First-principles data

crystal  symmetry  case  theory  remark  result  expt.
2H-copper gallium oxide  #194  -  r²SCAN+D3(BJ)  doubtful: it includes the strain energy of another functional's geometry  energy relative to the P3m1 phase -344.5 meV per atom  -
TiSiC2  P63mc  +3% biaxial strain in the (0001) plane  LDA  -  calculated Eg 1.2 eV  -
MgY2Ge2  #127  -  PBEsol  -  formation enthalpy -0.9 eV/atom  -
PbMg2SeTe2  #44  [010] axis strained by +2%, remaining dimensions unchanged  HSE06@PBE  -  calculated Eg 1.8 eV  -
In3GaAs4  Pm  -  mBJ  -  calculated Eg 0.4 eV  In0.75Ga0.25As (alloy, F-43m): band gap 0.57 eV (12 K, band-to-band photoluminescence peak)
ZrSnS4  #164  at the lattice parameters of TiSnS4  HSE06  -  calculated direct gap Eg,dir 2.031 eV  -
InAl2P2N  #156  -  r²SCAN+D3(BJ)-ATM  doubtful: the cell is unstable against strain in DFT  G_VRH 32.03 GPa; VRH Young's modulus 86.63 GPa; elastic modulus C11 126.2 GPa; elastic modulus C12 88.49 GPa; elastic modulus C13 58.56 GPa; elastic modulus C33 227.0 GPa  -
TiMoS3Se  #156  -1.5% uniaxial deformation along [11-20]  LDA (VWN)  -  calculated Eg 0.0 eV  -
LaYO3 (lanthanum yttrium oxide)  #156  -  revPBE  -  average volume per atom 15 Å³ per atom  -
LaPO4  Cmcm  -  LDA  doubtful  electron effective mass m* 5.14 m_e  -
TiInN2  #123  at the lattice parameters of HfTiN2  PBEsol  -  elastic modulus C13 199.5 GPa; elastic modulus C33 490.3 GPa; elastic modulus C44 105.2 GPa; Voigt-Reuss-Hill Poisson ratio ν_VRH 0.304; vL (polycrystal) 7.744 km/s; transverse wave speed cT in a polycrystalline solid 4.108 km/s  -
monoclinic hafnia  #14  -  PBEsol  -  smallest first-neighbour distance of hafnium 2.041 angstrom; largest Hf–ligand distance in the first coordination shell 2.229 angstrom  -